ordered Na<sub>0.5</sub>Li<sub>0.5</sub>Mn<sub>2</sub>S<sub>4</sub> in F-43m, #216, (110) biaxial strain, ε = +1%
functional: DFT (PBEsol)
mass per unit volume: 3.437 g/cc
nearest-neighbor distance averaged over all atoms: 2.337 Å
min. Na–1NN distance: 2.472 Å
longest Na–neighbour distance in the first coordination sphere: 2.485 Å
strain perpendicular to the (110) plane: -1.192 %

ZrSiC<sub>2</sub> in P3m1, #156
functional: PET-OMat-S (machine-learned potential)
min. optical phonon freq. at Γ (imag. as negative): 45.62 cm-1

silver indium telluride in P4/mmm, #123
functional: r2SCAN meta-GGA
atomic volume: 27.3 Å^3/atom
lab value: AgInTe2 (I-42d): volume = 33.02 Å³/atom (diffraction)

zinc-blende aluminum antimonide
functional: WC
atomic volume: 29.6 Å^3/atom
lab value: volume = 28.86 Å³/atom (diffraction)

rubidium niobate in Amm2, #38, with the lattice vectors of KNbO<sub>3</sub>
functional: GW (G₀W₀@PBE)
calculated band gap: 3.08 eV

ordered InGa<sub>0.5</sub>Al<sub>0.5</sub>O<sub>3</sub> in R3, #146, +3% [0001] uniaxial strain, lateral dimensions fixed
functional: MACE-MPA-0+D3(BJ) (machine-learned potential)
energy relative to the unstrained structure: 7.369 meV/atom
uniaxial stress (+ tensile, − compressive): 7.166 GPa

MoTaSTe3 in P3m1, on the lattice of MoVSTe3
functional: DFT-LDA
density of electronic states g(E) within roughly 0.2 eV on either side of the Fermi level: 0.653 states/eV per atom

ReSSe in P3m1, #156
functional: PBE+D3(BJ)
compression modulus: 49 GPa

Sr2ZrRuO6 in I4/m
functional: DFT (PBE)
atomic volume: 13.3 Å^3/atom

MoRuSi in F-43m, #216, with the lattice vectors of MoCoSi
functional: r2SCAN meta-GGA
min. optical phonon freq. at Γ (imag. as negative): 304.6 cm-1

ordered Ba<sub>0.5</sub>Sr<sub>0.5</sub>TiO<sub>3</sub> in Fm-3m, #225, (111) biaxial strain, ε = +3%
functional: DFT (PBE)
atomic volume: 13.3 Å^3/atom

HfGeN<sub>2</sub> in C2/m, #12
functional: DFT (PBEsol)
density of electronic states g(E) within roughly 0.2 eV on either side of the Fermi level: 0.113 states/eV per atom

cubic boron nitride, under uniaxial strain of +1.5% in the [111] direction
functional: HSE06 hybrid DFT
calculated band gap: 5.89 eV
lab value: unstrained BN (zincblende, F-43m): band gap = 6.4 eV (300 K)

TiNb<sub>5</sub>W<sub>2</sub>C<sub>4</sub> in Pm, #6, under uniaxial strain of +0.8% in the [001] direction
functional: AM05
density of electronic states g(E) within roughly 0.4 eV on either side of the Fermi level: 0.430 states/eV per atom
energy relative to the unstrained structure: 0.918 meV/atom
uniaxial stress (+ tensile, − compressive): 2.940 GPa

PbRuP<sub>2</sub> in R3m, #160, at 8 gigapascals
functional: DFT (PBEsol)
ΔV/V: -8.402 %

lead hafnate in P4mm, #99
functional: DFT (PBEsol)
atomic volume: 14.0 Å^3/atom
lab value: PbHfO3 (Pbam): volume = 14.10 Å³/atom (100 K, diffraction)

NiBr2, sheet, -1% uniaxial strain in its plane, at right angles to a shortest lattice vector
functional: DFT (PBEsol)
maximum atom-resolved spin moment: 1.332 μB
energy relative to the unstrained structure: 0.654 meV/atom
uniaxial stress (tension positive): -0.492 N/m

Ti<sub>2</sub>Ag in I4/mmm, #139, at 3 gigapascals
functional: DFT-LDA
density of electronic states g(E) within roughly 0.2 eV on either side of the Fermi level: 0.689 states/eV per atom
average Fermi velocity: 3.426 10⁵ m/s

Y<sub>3</sub>Sc<sub>2</sub>AlN<sub>6</sub> in P3m1, #156, under uniaxial strain of -1.2% in the [11-20] direction
functional: DFT (PBE)
lattice parameter a: 3.303 Å
lattice constant c: 16.06 Å
mass per unit volume: 5.161 g/cc
nearest-neighbor distance averaged over all atoms: 2.291 Å
min. Sc–1NN distance: 2.286 Å
longest Sc–neighbour distance in the first coordination sphere: 2.318 Å

CsCl-type cobalt monosilicide in Pm-3m, #221
functional: r2SCAN meta-GGA
net spin moment: 0.46 μB/atom

InGa4AlP6 in P3m1
functional: HSE06@PBE
calculated band gap: 1.80 eV

chalcopyrite zinc silicon arsenide, (100) biaxial strain, ε = -3%
functional: DFT (PBEsol)
lattice constant c: 10.59 Å
mass per unit volume: 4.891 g/cc
nearest-neighbor distance averaged over all atoms: 2.360 Å
min. Si–1NN distance: 2.340 Å
longest Si–neighbour distance in the first coordination sphere: 2.349 Å
lab value: unstrained ZnSiAs2 (chalcopyrite, I-42d): a = 5.608, c = 10.89 Å, density = 4.7 g/cm³

Zr4AgCu in C2/m, +2.25% biaxial strain in the (010) plane
functional: MACE-MPA-0 (machine-learned potential)
energy relative to the unstrained structure: 9.711 meV/atom
⟨σ<sub>∥</sub>⟩ (tension positive): 3.305 GPa

NaKNiF<sub>4</sub> in I4mm, #107, (001) biaxial strain, ε = -1.2%
functional: DFT (PBEsol)
lattice parameter a: 3.909 Å
lattice constant c: 12.46 Å
mass per unit volume: 3.433 g/cc
nearest-neighbor distance averaged over all atoms: 2.106 Å
min. Na–1NN distance: 2.419 Å
longest Na–neighbour distance in the first coordination sphere: 2.771 Å